| crystal | symmetry | functional | calculated direct band gap [eV] | experimental value |
|---|---|---|---|---|
| willemite-II Si3N4 | I-43d | r²SCAN | 4.919 | Si3N4 (Fd-3m): band gap 5.05 eV |